First-principles data

| Compound | Symmetry | Case | Method | Remark | Result | measured |
|---|---|---|---|---|---|---|
| C₉H₅N | P1̄ | +3% biaxial strain in the (010) plane, other dimensions held | HSE06+D3(BJ) | - | calculated direct band gap 3.922 eV; orientationally averaged effective hole mass (harmonic average) 3.419 m₀ | - |
| BiPd₂Te | P6̄m2 | +1.2% uniaxial strain along [1-100] | HISS | - | electronic DOS in a window of about ±0.2 eV centered on the Fermi energy 0.362 states/eV per atom; average electron speed at the Fermi level 6.923 10⁵ m/s; E_strain 0.408 meV/atom; tension-positive uniaxial stress 0.605 GPa | - |
| Au3In | Pmmn | +0.75% biaxial strain in the (001) plane | vdW-DF-cx | - | electronic DOS in a window of about ±0.2 eV centered on the Fermi energy 0.313 states/eV per atom | - |
| D03 Fe₃Si | - | - | LDA (VWN) | - | magnetization M 1.08 μ_B/atom | saturation moment per atom = 1.2 μB (saturation magnetization) |
| Co6Ag | C2/m | - | EAM (force field) | - | min. optical phonon freq. at Γ (imag. as negative) 90.21 cm⁻¹ | - |
| SrSbO₃ | C2/m | - | HSE06+BSE | - | median optical transition energy E_med 5.827 eV | - |
| Sc₂CdCs₄Cl₁₂ | R3̄m | +3.38% shear strain between [11-20] and [1-100] | DFT-r2SCAN | doubtful | m_e* 2.38 m₀ | - |
| Bi₂CuAuBa₂ | P6̄m2 | at 6 GPa | DFT-r2SCAN | - | calculated E_gap 0.00 eV | - |
| BaSr2Cd3O6 | C2 | - | DFT-r2SCAN | - | m_e* 0.38 m₀ | - |
| Mg2BO3F | R-3c | - | DFT-PBEsol | - | modulus of rigidity (Hill average) 18.66 GPa; polycrystalline Young's modulus (Hill) 51.77 GPa; elastic tensor component C11 154.0 GPa; elastic tensor component C12 65.57 GPa; elastic tensor component C13 51.89 GPa | - |
| Pd5Au | Cmmm | - | DFT-r2SCAN | - | electronic DOS in a window of about ±0.2 eV centered on the Fermi energy 1.687 states/eV per atom | - |
| C₁₆H₄Br₄N₄ | P1̄ | +1.2% biaxial strain in the (100) plane | HSE06+D3 | - | largest Br–ligand distance in the first coordination shell 1.873 Å; out-of-plane strain normal to (100) -1.643 % | - |
| AlB₅N₅As | P6̄m2 | - | r2SCAN+D3(BJ) | - | orientationally averaged effective hole mass (harmonic average) 0.092 m₀; median optical transition energy E_med 3.675 eV | - |
| Mn₂CaP₂ | P3̄m1 | - | DFT-HSE06 | doubtful: the average over energy may be far from the value at the Fermi level itself, and can even change the other way | electronic DOS in a window of about ±0.2 eV centered on the Fermi energy 0.274 states/eV per atom | - |
| PtYP | P6̄m2 | - | DFT-PBEsol | - | average volume per atom 18.5 Å³/atom | - |
| Al₃Cu₅ | P3m1 | - | EAM (force field) | - | elastic tensor component C44 20.37 GPa; Voigt-Reuss-Hill Poisson ratio ν_VRH 0.384; polycrystalline longitudinal sound velocity 4.219 km/s; transverse elastic wave velocity in the polycrystal 1.831 km/s; elastic Debye temperature θ_D 256.9 K | - |